First-principles data

## hafnium ruthenium antimonide (Hf6RuSb2) in P-62m
DFT (r2SCAN) results
shear modulus: 66 GPa
Young's modulus: 171 GPa

## lanthanum molybdenum oxide (La3MoO6) in R-3
r2SCAN+U results
energy of a vacancy of O in a face: 5.17 eV

## bismuth rhodium sulfide (BiRhS) in P213
r2SCAN+rVV10 results
shear modulus: 69 GPa
Young's modulus: 175 GPa

## Mo2O5 in Pmmn
r2SCAN+U results
overpotential of oxygen evolution: 0.83 V
free energy of the step from OH to O: 1.50 eV
distance from 1.6 eV of the free energy of the step from OH to O: 0.10 eV

## bismuth tin sulfide (Bi2Sn2S5) in P-3m1
G0W0 with spin-orbit coupling results
theoretical band gap: 0.42 eV

## BaNd2NiO5 in Immm
r2SCAN+U results
formation energy: -3.00 eV/atom

## Ta-Fe compound TaFe2 in P63/mmc
DFT (r2SCAN) results
shear modulus: 103 GPa
Young's modulus: 264 GPa
experiment: Young's modulus 282 GPa (nanoindentation)

## Ga2Te3 in Cc, Co on Ga's site
r2SCAN+rVV10, against HSE06's band edges results
defect's acceptor level, above the valence-band top: 0.03 eV
defect's deepest level, from the nearer band edge: 0.10 eV

## Hf3Zr2Si4 in P41212, (102) surface
DFT (r2SCAN) results
surface energy: 2.17 J/m2

## ordered Mg0.75Cd0.25Te in P-43m, start: HSE06
G0W0@HSE06 with spin-orbit coupling results
theoretical band gap: 3.23 eV
experiment: Mg0.75Cd0.25Te (alloy, F-43m): band gap 2.8 eV (film)

## WC-type tungsten mononitride(0001) surface
DFT (r2SCAN) results
adsorption energy of H2O by r2SCAN: -0.64 eV
adsorption energy of NH3 by r2SCAN: -1.22 eV
adsorption energy of H2O less that of NH3 by r2SCAN: 0.58 eV

## copper cadmium gallium sulfide (CuCdGaS3) in Cm
derived from HSE06, and from the study of doping limits (r2SCAN, against HSE06's band edges) results
span between the two doping limits: 1.35 eV